Simulation summary

Co8NiPt (P3m1) by GGA-PBEsol → ΔEf 0.0 eV/atom
Hf3Au (P4/mmm) by r²SCAN → DOS near EF (about ±0.2 eV) 0.768 states/eV per atom, mean magnitude of the group velocity on the Fermi surface 2.771 10⁵ m/s
KScIn2Br6 (R3), R3 order with 70% unlike pairs by GGA-PBEsol (remark: doubtful: a label or description may not fit the structure that was computed) → theoretical bandgap energy 2.2 eV
Ru11Si5 (Pm-3m) by DFT-LDA (remark: doubtful: it includes the strain energy of another functional's geometry) → ΔEf -0.2 eV/atom
C6H4ClNO2 (P1) by DFT-LDA → atomic volume 10 A^3/atom; vs lab value: volume 11.08 Å³/atom (90 K, diffraction)
NiIrSn8 (C222) by GGA-PBEsol (remark: doubtful) → DOS near EF (about ±0.2 eV) 0.366 states/eV per atom
C4H10Cl2N6O4Zn (P21/c) by r²SCAN → theoretical direct band gap 5.252 eV
C14H12O8S4 (P-1), +1.2% strain applied along the [100] axis by rVV10 (remark: doubtful) → effective mass of electrons 3.32 m_0
LaFeC2 (Cc), on the lattice of CeFeC2 by r²SCAN → magnetic moment per atom 0.3 Bohr magnetons per atom
alpha′-Ag3In (Pm-3m), -1.2% uniaxial strain along [110] by GGA-PBEsol → atomic volume 18 A^3/atom; vs lab value: unstrained Ag3In (Pm-3m): volume 17.79 Å³/atom (diffraction)
Sc2S3 (R-3m) by HSE06+D3 → theoretical bandgap energy 2.7 eV; vs lab value: Sc2S3 (Fddd): band gap 2.53 eV (powder, diffuse reflection spectroscopy)
zinc metagermanate ilmenite by HSE → atomic volume 10 A^3/atom